{"compound": "ordered Sc0.75In0.25N", "space_group": "Pm-3m", "method": "PET-MAD-S 1.6 (machine-learned potential)", "remark": "without LO-TO splitting", "highest Γ-point phonon frequency [cm^-1]": 528}
{"compound": "InNaO", "space_group": "P4/mmm", "method": "DFT-LDA", "DOS within ~0.4 eV of EF [states/eV per atom]": 0.218}
{"compound": "HfNbCN", "space_group": "P2/m", "method": "SevenNet-l3i5 (machine-learned potential)", "relative energy E_rel (reference: R3m ordering) [meV per atom]": 17.46}
{"compound": "Hf4CN2", "space_group": "Cmme", "system": "at 10 GPa", "method": "r2SCAN meta-GGA", "average volume per atom [Å^3/atom]": 12.9}
{"compound": "palladium", "method": "DFT-LDA", "second-order elastic constant C44 [GPa]": 87.38, "Poisson's ratio (Voigt–Reuss–Hill average)": 0.378, "isotropic aggregate VP [km/s]": 4.982, "transverse acoustic velocity vT in polycrystalline form [km/s]": 2.207, "Debye characteristic temperature from elastic data [K]": 306.0, "experiment": "C44 71.2 GPa (fcc, 0 K), Poisson's ratio 0.39 (polycrystal, 295 K), longitudinal speed of sound 4540 m/s (fcc, 293 K), transverse speed of sound 1900 m/s (fcc), Debye temperature 274 K (bulk value)"}
{"compound": "Tl3Ga3Se5Te", "space_group": "Cm", "method": "PET-OMAD-S+D3(BJ) (machine-learned potential)", "minimum optical phonon frequency ω_min at the Γ point (imaginary modes negative) [cm^-1]": 29.19}
{"compound": "ordered Ga0.75Al0.25As", "space_group": "Cm", "method": "DFT (PBEsol)", "average volume per atom [Å^3/atom]": 23.0}
{"compound": "NiCo2B", "space_group": "Pnma", "method": "PET-OMat-S (machine-learned potential)", "average volume per atom [Å^3/atom]": 9.4}
{"compound": "delafossite AgTaN2", "system": "-0.5% biaxial strain in the (11-20) plane", "method": "PET-MAD-S 1.6 (machine-learned potential)", "energy difference ΔE with respect to the unstrained lattice [meV per atom]": 0.887, "mean in-plane stress σ∥ (positive = tensile) [GPa]": -2.117}
{"compound": "ordered Mg0.25Zn0.75O", "space_group": "Pmm2", "system": "-3% biaxial strain in the (001) plane", "method": "DFT (PBEsol)", "energy difference ΔE with respect to the unstrained lattice [meV per atom]": 7.331, "mean in-plane stress σ∥ (positive = tensile) [GPa]": -3.343}
{"compound": "RuNi", "space_group": "Cmmm", "method": "optB88-vdW", "magnetic moment per atom [Bohr magnetons per atom]": 0.00}
{"compound": "ordered NbAs0.25P0.75", "space_group": "C2", "system": "-1% biaxial strain in the (001) plane", "method": "DFT-LDA", "a-axis length [angstrom]": 4.671, "unit cell dimension b [angstrom]": 11.20, "c [angstrom]": 4.738, "density ρ [g/cc]": 7.230, "average nearest-neighbor distance [angstrom]": 2.496, "shortest Nb–neighbor distance in the first coordination shell [angstrom]": 2.486}